Calculated properties

| Formula | Symmetry | Case | Method | Remark | Theoretical band gap [eV] | lab value |
|---|---|---|---|---|---|---|
| (001)-oriented Pb5 S7 Sn2 surface | P-1 | 9.2 Å thick | HSE12s | - | 1.10 | - |
| SnHfS3 | Pnma | - | CAM-B3LYP | - | 4.71 | - |
| Fe5 Ni1 | - | (010) film, ~15 Å slab cut parallel to the {110} planes of the cubic parent structure | r²SCAN | not the ground state | 0.00 | - |
| Cu1 S1 Sr1 Te2 Y1 | Cmcm | - | B3LYP | - | 1.79 | - |
| MnCuPt8Pd6 | Cmmm | - | GGA-PBEsol | - | 0.00 | - |
| manganese monogermanide | P2₁3 | - | N12 | - | 0.00 | band gap = 0 eV (a metal, no gap) |
| LaNiCuGa | R3m | (11-20) surface, 10.5 Å film | HSE | - | 0.00 | - |
| Ba1 Co1 Si1 | P4/nmm | - | HSE03 | - | 0.00 | - |
| Sc4Ru3Co | I4/mmm | - | HSE | - | 0.00 | - |
| potassium hydride | Fm-3m | - | GGA-PBEsol | - | 3.25 | - |
| MgPd2Sb | Fm-3m | - | HSE03+SOC | - | 0.00 | - |
| (100)-oriented Sb1 Y2 surface | I4/mmm | 8.7 Å thick | HISS+SOC | - | 0.00 | - |
| Pb4SnS4Te | R3m | (11-20) surface, 6.3 Å film | WC | doubtful: the cells may differ in a second way, such as a distortion that only some of them made, so their differences needn't come from the stated change | 0.65 | - |
| Ir2 K2 Se1 Te3 | Cm | - | PBEsol0 | - | 2.06 | - |
| Zn2VO4 | Fd-3m | - | BEEF-vdW | - | 0.00 | - |
| (11-20)-oriented Ga1 O2 Pd1 surface | R-3m | 13.2 Å thick | N12 | - | 0.00 | - |
| Br3 Cs1 In1 | R-3 | - | HSE | - | 1.22 | - |
| (11-20)-oriented Al2 Ga2 N1 P3 surface | R3m | 3.7 Å thick | GGA-PBEsol | - | 2.29 | - |
| Mg3Y4Ru2 | P2/m | (110) surface, 6.8 Å film | GGA-PBEsol | - | 0.00 | - |
| SrHOI | Pnma | (010) surface, 10.5 Å film | HISS | - | 4.71 | - |
| Al2 As3 Ga3 P1 Sb1 | C2 | - | HSE | - | 1.45 | - |
| (110)-oriented Al1 C1 Nb1 surface | P4/nmm | 4.4 Å thick | GGA-PBEsol | - | 0.00 | - |
| BaLaPd2Sb2 | P-3m1 | - | r2SCAN+SOC | - | 0.00 | - |
| Cd1 Mg1 Te2 | P4/mmm | - | PBEsol+SOC | - | 0.00 | - |